DFT results

1. disilver sulfide (Cmcm), uniaxial strain ∥ [100]: +1.5%: MACE-MPA-0+D3(BJ) (machine-learned potential) (remark: doubtful: it relaxed to a cell whose proportions differ from the given one's by over 8%) volume per atom 19.1 Å3/atom [observed: unstrained Ag2S (P21/c): volume = 18.93 Å³/atom (diffraction)]
2. HfSnS4, sheet: HSE06 electron affinity χ 6.04 eV
3. Li2CdZnF6 (R3): vdW-DF2 electron effective mass 0.53 m_e
4. Sb2Te (P4/nmm): PBE+D3(BJ) formation enthalpy 0.13 eV per atom
5. monoclinic CoGe (C2/m), +2.4% biaxial strain in the (001) plane, other dimensions held: PBEsol average nearest-neighbor distance 2.399 Å, minimum distance from Ge to its nearest neighbors 2.389 Å, distance from germanium to the furthest atom in its first coordination sphere 2.560 Å
6. CdGeO2Br2 (Pmm2), 1.5 GPa: PBE+D3(BJ) volume per atom 18.3 Å3/atom
7. MoMn4Fe18B6 (F-43m): PBE largest atomic spin magnetic moment 2.390 μB
8. Nb6Co7 μ phase, biaxially strained by +1% in the (0001) plane: PBEsol mean density of states in a window of roughly ±0.4 eV centred on EF 1.249 states/eV per atom, spin polarisation near the Fermi level -4.07 %, largest atomic spin magnetic moment 0.849 μB, strain energy per atom 2.956 meV per atom, half-trace of the in-plane stress tensor (compression negative) 4.101 GPa
9. Cd2Zn6S5Se3 (P3m1), +0.5% biaxial strain in the (11-20) plane: PBEsol lattice parameter a 3.937 Å, c lattice constant 26.14 Å, mass density 4.824 g/cc, average nearest-neighbor distance 2.382 Å, minimum distance from Se to its nearest neighbors 2.430 Å, distance from selenium to the furthest atom in its first coordination sphere 2.614 Å
10. Sr2TiZrO6 (P4/mmm), fixed Sr2HfZrO6 cell: PBE+U theoretical lowest direct band-gap energy E_dir 2.542 eV
11. Au2CoSn (P-6m2): PBEsol (remark: not the ground state) net spin moment 0.47 Bohr magnetons per atom
12. GeSi2N4 (Pm), 10 GPa: revPBE+D3 electron effective mass 0.54 m_e
13. GdRu12C6 (R-3m): PBE+U net spin moment 0.37 Bohr magnetons per atom
14. YCuOS (Pmm2), 5 GPa: PBEsol lattice parameter a 3.760 Å, lattice parameter b 4.211 Å, c lattice constant 4.001 Å, mass density 5.256 g/cc, average nearest-neighbor distance 2.131 Å, minimum distance from Cu to its nearest neighbors 2.045 Å
15. AlB3N4 (Pmm2), 4.5 GPa: vdW-DF2 electron effective mass 0.95 m_e
16. Ba2ZrTiO6 (Fm-3m), started as Fm-3m: PBEsol lowest Γ-point phonon frequency excluding acoustic modes (imaginary reported as negative) 119.1 cm⁻¹, mean clamped-ion dielectric constant 5.700, polarization-averaged long-wavelength refractive index 2.388, ne − no 0.000
17. Al2PbGeI2, two-dimensional (2D) nanosheet: SevenNet-l3i5 (machine-learned potential) formation enthalpy -0.13 eV per atom
18. Be2ZnCd3Te6 (P1): SevenNet-0+D3(BJ) (machine-learned potential) volume per atom 28.6 Å3/atom
19. Pt3IrAl4 (R3): PET-OMat-S (machine-learned potential) lowest Γ-point phonon frequency excluding acoustic modes (imaginary reported as negative) 87.09 cm⁻¹
20. Mg2Ni3Ga (R-3m): PBEsol formation enthalpy -0.36 eV per atom
21. GeSiO4 (I-4), -2% biaxial strain in the (001) plane: rSCAN (remark: doubtful: it includes the strain energy of another functional's geometry) strain energy per atom 1.944 meV per atom
22. LiAgCl2 (R3m): PBEsol volume per atom 22.7 Å3/atom
23. GaB3P4 (P-43m): PBE+SOC direction-averaged hole mass mh (harmonic mean) 0.255 m_e
24. InGa2As3 (P3m1): PET-OMat-S+D3(BJ) (machine-learned potential) volume per atom 24.8 Å3/atom